Crystal  Symmetry  Case  Method  Remark  Result  experiment
tetragonal Al$_{2}$BiSe$_{4}$  P4/nnc, no. 126  -  DFT-LDA  -  hole mass (harmonic mean over directions) 0.727 m_e  -
β-Si3N4  P63/m  -1.5% uniaxial strain along [0001]  DFT-LDA  -  hole mass (harmonic mean over directions) 0.999 m_e  -
B2NP  P3m1  -  r2SCAN meta-GGA  -  hole mass (harmonic mean over directions) 0.309 m_e  -
alpha-quartz SiO$_{2}$  P3$_{2}$21, no. 154  (0001) biaxial strain, ε$_{∥}$ = +3.6%, ε$_{⊥}$ = 0  r2SCAN+D4  doubtful  hole mass (harmonic mean over directions) 3.401 m_e  -
MgCdTe2  R3m  -  GLLB-SC  -  hole mass (harmonic mean over directions) 0.317 m_e  -
hexagonal ordered Cd$_{0.5}$Zn$_{0.5}$Se  P6$_{3}$mc, no. 186  +1.5% equibiaxial strain in (0001)  vdW-DF-C09  -  hole mass (harmonic mean over directions) 0.216 m_e  -
antifluorite K$_{2}$Se  -  -1.5% equibiaxial strain in (001)  PBEsol+SOC  doubtful  hole mass (harmonic mean over directions) 2.593 m_e  -
WS2  P63/mmc  +1.2% biaxial strain in the (0001) plane  PBE+D3(BJ)  -  hole mass (harmonic mean over directions) 0.595 m_e; energy relative to the unstrained cell 4.458 meV/atom; mean in-plane stress, positive in tension 3.480 GPa  WS2 (single-layer 2H, P63/mmc): hole mass = 0.45 m_e (monolayer, doped, 85 K, ARPES)
monoclinic Y$_{2}$GaVO$_{7}$  Cm, no. 8  -2.25% uniaxial strain parallel to [010]  DFT-LDA  doubtful  hole mass (harmonic mean over directions) 4.091 m_e  -
orthorhombic ordered Sn$_{0.5}$Ge$_{0.5}$Se  Pmc2$_{1}$, no. 26  +1% uniaxial strain parallel to [100]  GGA-PBE  -  hole mass (harmonic mean over directions) 0.354 m_e  -
SnGe2STe2  Cm  +2% uniaxial strain along [010], other dimensions held  GGA-PBE  -  hole mass (harmonic mean over directions) 0.180 m_e; energy relative to the unstrained cell 2.564 meV/atom; uniaxial stress, positive in tension 1.452 GPa  -
orthorhombic BaCl$_{2}$  Pnma, no. 62  -  rSCAN  doubtful  hole mass (harmonic mean over directions) 1.176 m_e  -
Ga$_{2}$NCl  -  two-dimensional crystal  PBEsol+D3(BJ)  -  hole mass (harmonic mean over directions) 0.501 m_e  -
monoclinic CuAlSSe  Cc, no. 9  -  GGA-PBE  -  hole mass (harmonic mean over directions) 0.487 m_e  -
monoclinic ordered WSe$_{0.25}$Te$_{1.75}$  Pm, no. 6  -  optB88-vdW  doubtful  hole mass (harmonic mean over directions) 0.579 m_e  -
rhombohedral Pb$_{5}$Zr$_{3}$Ti$_{2}$O$_{15}$  R3m, no. 160  -2.4% equibiaxial strain in (0001)  DFT-LDA  -  hole mass (harmonic mean over directions) 0.703 m_e  -
tetragonal ordered Ge$_{0.25}$Si$_{0.75}$O$_{2}$  P$\bar{4}$m2, no. 115  -  r2SCAN meta-GGA  doubtful  hole mass (harmonic mean over directions) 1.824 m_e  -
tetragonal SnF$_{4}$  I4/mmm, no. 139  +1.6% equibiaxial strain in (001)  SCAN  -  hole mass (harmonic mean over directions) 3.236 m_e  -
trigonal ordered ZnSe$_{0.5}$Te$_{0.5}$  P3m1, no. 156  -  PBE+D3(BJ)  -  hole mass (harmonic mean over directions) 0.269 m_e  -
monoclinic Ti$_{3}$GeO$_{8}$  Cm, no. 8  +1.5% equibiaxial strain in (100)  revPBE  doubtful  hole mass (harmonic mean over directions) 2.013 m_e  -
monoclinic ordered WSe$_{1.75}$Te$_{0.25}$  Cm, no. 8  +2.4% equibiaxial strain in (100)  GFN1-xTB (tight binding)  -  hole mass (harmonic mean over directions) 0.665 m_e; energy relative to the unstrained cell 12.23 meV/atom; mean in-plane stress, positive in tension 4.181 GPa  -
orthorhombic AlBN$_{2}$  Pmc2$_{1}$, no. 26  -  r2SCAN meta-GGA  doubtful  hole mass (harmonic mean over directions) 0.900 m_e  -
orthorhombic K$_{2}$AgSbS$_{4}$  Fddd, no. 70  -  GGA-PBE  -  hole mass (harmonic mean over directions) 1.640 m_e  -
tetragonal Sr$_{2}$BiAsO$_{6}$  I4/m, no. 87  -3% equibiaxial strain in (001)  GGA-PBE  doubtful  hole mass (harmonic mean over directions) 1.317 m_e  -
trigonal CaCd$_{2}$P$_{2}$  P$\bar{3}$m1, no. 164  -  r2SCAN meta-GGA  -  hole mass (harmonic mean over directions) 0.207 m_e  -
Ga6AlP3As4  R3m  +2% biaxial strain in the (0001) plane, other dimensions held  GGA-PBEsol  -  hole mass (harmonic mean over directions) 0.135 m_e; energy relative to the unstrained cell 9.311 meV/atom; mean in-plane stress, positive in tension 3.452 GPa  -
tetragonal AlB$_{3}$N$_{4}$  P$\bar{4}$m2, no. 115  +1.5% equibiaxial strain in (110)  SCAN  -  hole mass (harmonic mean over directions) 0.753 m_e; energy relative to the unstrained cell 6.382 meV/atom; mean in-plane stress, positive in tension 9.824 GPa  -
monoclinic NbSe$_{2}$Br$_{2}$  C2/m, no. 12  +3.6% equibiaxial strain in (001)  PBE+D3(BJ)  doubtful  hole mass (harmonic mean over directions) 1.477 m_e  -
hexagonal ordered GaSe$_{0.5}$S$_{0.5}$  P6$_{3}$mc, no. 186  (0001) biaxial strain, ε$_{∥}$ = +1.5%, ε$_{⊥}$ = 0  PBE+D3(BJ)  -  hole mass (harmonic mean over directions) 0.306 m_e; energy relative to the unstrained cell 3.465 meV/atom; mean in-plane stress, positive in tension 1.763 GPa  -
monoclinic In$_{2}$GaAlN$_{4}$  Cm, no. 8  +2.4% equibiaxial strain in (001)  GGA-PBEsol  -  hole mass (harmonic mean over directions) 0.233 m_e; energy relative to the unstrained cell 12.00 meV/atom; mean in-plane stress, positive in tension 6.111 GPa  -
monoclinic Al$_{6}$PAs$_{5}$  Pm, no. 6  -3% equibiaxial strain in (001)  r2SCAN meta-GGA  -  hole mass (harmonic mean over directions) 0.294 m_e; energy relative to the unstrained cell 23.82 meV/atom; mean in-plane stress, positive in tension -5.891 GPa  -
monoclinic MgZn$_{2}$O$_{3}$  Cm, no. 8  -  r2SCAN meta-GGA  -  hole mass (harmonic mean over directions) 0.861 m_e  -